First-principles data

L12 scandium trialuminide in Pm-3m; PET-OMAD-S (machine-learned potential); cell volume per atom: 17 A^3/atom
Sb₃GaSe₄Te₂, two-dimensional (2D) nanosheet, +1.5% biaxial strain in its plane; DFT (PBE); strain-induced change in total energy: 1.648 meV atom⁻¹; avg. in-plane σ_2D (tension > 0): 0.566 N/m
ScAlNb₂O₈ in C222, +2.4% biaxial strain in the (010) plane; GLLB-SC; calculated band gap: 4.0 eV
ordered In₀.₇₅Al₀.₂₅P in P3m1; DFT (PBEsol); formation energy from the elements: -0.3 eV per atom
L12 Pt3Zn in Pm-3m; DFT (PBE); cell volume per atom: 15 A^3/atom; vs observed: volume = 14.75 Å³/atom (diffraction)
HfV₅CN₅ in P3m1, -3.6% biaxial strain in the (0001) plane, other dimensions held; MACE-MPA-0 (machine-learned potential); strain-induced change in total energy: 48.44 meV atom⁻¹; average in-plane stress (tensile positive): -24.50 GPa
WMoS₂Se₂ in Pm, +4.5% uniaxial strain along [100]; GFN1-xTB (tight binding); cell volume per atom: 19 A^3/atom
fluorite calcium fluoride, +2% uniaxial strain along [001]; r²SCAN+D3(BJ); strain-induced change in total energy: 2.222 meV atom⁻¹; longitudinal stress in uniaxial tension (+) or compression (−): 2.961 GPa
bismuth (Bi) in Im-3m; AM05; electronic density of states near the Fermi level (within about 0.2 eV): 0.640 states/eV per atom; average Fermi velocity: 13.83 10⁵ m/s
GeSi2C3 in P3m1; DFT (PBE); m_h* (harmonic average over directions): 0.509 m0
Ti3VSi4 in Pmmm, -3% biaxial strain in the (010) plane; DFT (PBE); electronic density of states near the Fermi level (within about 0.2 eV): 0.643 states/eV per atom; strain-induced change in total energy: 25.14 meV atom⁻¹; average in-plane stress (tensile positive): -10.36 GPa
ZrSi5C6 in P3m1; DFT-LDA; m_h* (harmonic average over directions): 0.264 m0
In₆NI₃ in Fm-3m; DFT (PBEsol); cell volume per atom: 34 A^3/atom
Bi₂FeAlO₆ in R3, +2% biaxial strain in the (0001) plane; PET-OMat-S (machine-learned potential) (remark: not the ground state); strain-induced change in total energy: 9.771 meV atom⁻¹; average in-plane stress (tensile positive): 6.198 GPa
YAlN₂ in R-3m; DFT-LDA; cell volume per atom: 11 A^3/atom
TaVSe₅ in Pm, +2% biaxial strain in the (001) plane; HSE03; calculated band gap: 0.6 eV
MoVS₂Se₂ in P3m1, +2.4% biaxial strain in the (0001) plane; PBE+D3(BJ); out-of-plane strain normal to (0001): -1.027 %
magnesium aluminum oxide (MgAl₂O₄) in Imma, +1.2% biaxial strain in the (010) plane; DFT (PBE); wavenumber of the lowest-lying optical phonon at the Brillouin zone centre (negative if imaginary): 218.4 cm⁻¹
rutile HfO2 in P42/mnm; DFT (PBE); wavenumber of the lowest-lying optical phonon at the Brillouin zone centre (negative if imaginary): 94.09 cm⁻¹; average high-frequency dielectric constant: 4.644; vs observed: HfO2 (phase not stated): electronic permittivity = 4 (from refractive index squared)
Ba₂LaNbO₆ in C2/m; DFT (PBEsol); average La-site bond length (6 nearest neighbors): 2.370 Å
Ba₄SbNbS₈ in C2/m, -1.2% uniaxial strain along [010]; DFT (PBE); strain-induced change in total energy: 1.113 meV atom⁻¹; longitudinal stress in uniaxial tension (+) or compression (−): -1.131 GPa
Ga2Al2SiO8 in Cm; r2SCAN meta-GGA; calculated band gap: 4.1 eV
PdNi3Ge4 in Pm, -2.4% uniaxial strain along [100]; PET-OMat-S (machine-learned potential); cell volume per atom: 14 A^3/atom
GST-225 (Ge₂Sb₂Te₅) in Cm, +2.4% biaxial strain in the (100) plane; HSE03; calculated band gap: 0.0 eV; vs observed: unstrained Ge2Sb2Te5 (alloy, P-3m1): optical gap = 0.5 eV (optical absorption edge)
Ca2AsH in P4/mmm; DFT (PBE); incompressibility: 43 GPa
rock-salt InN in Fm-3m; PET-OMAD-S (machine-learned potential); Voigt–Reuss–Hill shear modulus: 99.45 GPa; VRH-averaged elastic modulus E: 250.2 GPa; C11: 270.4 GPa; C12: 123.4 GPa; C44: 121.8 GPa; Poisson's ratio ν_H in the Hill approximation: 0.258
moissanite-6H (silicon carbide), +2% biaxial strain in the (0001) plane; Tersoff (force field); cell volume per atom: 10 A^3/atom; vs observed: unstrained SiC (6-layer polytype, P63mc): volume = 10.36 Å³/atom (diffraction)
tin (Sn) in Fm-3m; DFT-LDA; cell volume per atom: 26 A^3/atom; vs observed: Sn (I41/amd): volume = 27.06 Å³/atom (298 K, diffraction)
Li₃CuB₄C₄ in P2/m, -1.5% uniaxial strain along [001]; DFT (PBE); lattice parameter a: 4.766 Å; lattice parameter b: 2.765 Å; lattice parameter c: 7.354 Å; mass density: 3.047 g/cc; average nearest-neighbor distance: 1.805 Å; shortest center-to-vertex distance in the B coordination polyhedron: 1.587 Å
ZnCdGaAl₃O₈ in R3m, +1.5% biaxial strain in the (0001) plane, other dimensions held; r2SCAN meta-GGA; electron band mass: 0.31 m0
Y₃Sc₄N₇ in C2/m, C2/m order with 48% unlike pairs; PET-OMAD-S (machine-learned potential); Voigt–Reuss–Hill shear modulus: 136.3 GPa; VRH-averaged elastic modulus E: 325.2 GPa; Poisson's ratio ν_H in the Hill approximation: 0.193; longitudinal sound speed in the polycrystalline material: 8.329 km s⁻¹; shear sound speed (polycrystalline): 5.138 km s⁻¹; Debye temperature Θ_D from the average sound velocity: 726.9 K
MgSiSb₂ in P4/mmm; DFT (PBE) (remark: doubtful: it includes the strain energy of another functional's geometry); formation energy from the elements: 0.3 eV per atom